DFT results

We ran r²SCAN+D3 on PBr7Cl10 [R3] and found that its calculated band gap is 2.1 eV. We ran hybrid DFT (HSE06) on rhombohedral potassium tin iodide (KSnI₃) [R3̄, #148] and found that its calculated band gap is 3.3 eV. We ran hybrid DFT (HSE06) on hexagonal cesium hexafluoroantimonate (CsSbF₆) [P6₃/mmc, #194] and found that its calculated band gap is 8.1 eV. When orthorhombic CsTiBr₄ [Cmcm, #63] is calculated with r²SCAN+U+rVV10, the calculated band gap is 1.7 eV. When monoclinic LiScS₂ [Cm, #8] (spin polarization neglected) is calculated with DFT (r2SCAN), the calculated band gap is 0.4 eV. We ran HSEsol on trigonal LaYCu₂Te₄ [P3̄m1, #164] and found that its calculated band gap is 0.4 eV. We ran r²SCAN+rVV10 on orthorhombic Cs₂Co₃S₄ [Ibam, #72] and found that its calculated band gap is 0.7 eV. When monoclinic magnesium metaborate (MgB₂O₄) [P2₁/c, #14] is calculated with PBE0, the calculated band gap is 7.3 eV. In the lab, AgInTe2 (I-42d) shows a band gap of 1.04 eV. We ran hybrid DFT (HSE06) on AgInTe2 [P-3m1] and found that its calculated band gap is 0.0 eV. When rhombohedral KAgPdBr₆ [R3, #146] is calculated with hybrid DFT (HSE06), the calculated band gap is 0.9 eV. We ran hybrid DFT (HSE06) on hexagonal CsPbSb [P6₃mc, #186] and found that its calculated band gap is 0.6 eV. We ran hybrid DFT (HSE06) on tetragonal NaLi₂GaP₂ [P4̄m2, #115] and found that its calculated band gap is 1.6 eV. Measurements on TiO2 (anatase, I41/amd) find a band gap of 3.2 eV (bulk). We ran r²SCANh on cotunnite-type TiO2 [Pnma] and found that its calculated band gap is 3.1 eV. When NaBiW2O8 (alloy, I41/a) is measured, the band gap is 3.47 eV (optical absorption). When tetragonal sodium bismuth tungstate (NaBiW₂O₈) [I4̄, #82] is calculated with hybrid DFT (HSE06), the calculated band gap is 4.2 eV. When tetragonal LiLuO₂ [I4₁/amd, #141] is calculated with PBE0, the calculated band gap is 6.5 eV. We ran DD-r²SCANH with spin-orbit coupling on orthorhombic bismuth trifluoride (BiF₃) [Ama2, #40] and found that its calculated band gap is 7.0 eV. When hexagonal TiMnGe [P6̄2m, #189] (spin polarization neglected) is calculated with DFT (r2SCAN), the calculated band gap is 0.0 eV. When cubic CsMgVO₄ [F4̄3m, #216] is calculated with hybrid DFT (HSE06), the calculated band gap is 5.4 eV. We ran DFT (r2SCAN) on rhombohedral LuHf₂N₂ [R3̄m, #166] and found that its calculated band gap is 0.0 eV. We ran DFT (r2SCAN) on tetragonal CoNi [P4/nmm, #129] and found that its calculated band gap is 0.0 eV. We ran DFT (r2SCAN) on orthorhombic pentamagnesium digallide (Mg₅Ga₂) [Ibam, #72] and found that its calculated band gap is 0.0 eV. In the lab, Ge2Sb2Te5 (P-3m1) shows an optical gap of 0.5 eV (hexagonal). When hexagonal GST is calculated with hybrid DFT (HSE06), the calculated band gap is 0.6 eV. When tetragonal NiPS [P4₁2₁2, #92] is calculated with hybrid DFT (HSE06), the calculated band gap is 1.8 eV. We ran DFT-PBE on monoclinic CuCr₂B₂O₁₀ [C2, #5] and found that its calculated band gap is 0.7 eV. We ran hybrid DFT (HSE06) on monoclinic CuAuI₄ [P2/c, #13] (spin polarization neglected) and found that its calculated band gap is 0.6 eV. We ran DFT (r2SCAN) on hexagonal NaNbN₂ [P6₃/mmc, #194] and found that its calculated band gap is 1.3 eV. When Te3O8 [C2] is calculated with r²SCAN+rVV10, the calculated band gap is 2.3 eV. When Cs2LiCrCl6 [P-3m1] is calculated with r²SCAN+rVV10, the calculated band gap is 2.8 eV. We ran hybrid DFT (HSE06) on rhombohedral RbCrSe₂ [R3m, #160] and found that its calculated band gap is 1.6 eV. We ran hybrid DFT (HSE06) on cubic K₂LiCoBr₆ [Fm3̄m, #225] and found that its calculated band gap is 1.9 eV. We ran GW (G0W0 from r²SCAN) on orthorhombic AgAuHgP₂ [Cmcm, #63] (start: r²SCAN) and found that its calculated band gap is 0.4 eV. We ran hybrid DFT (HSE06) on Li3SCl [R-3m] and found that its calculated band gap is 5.0 eV.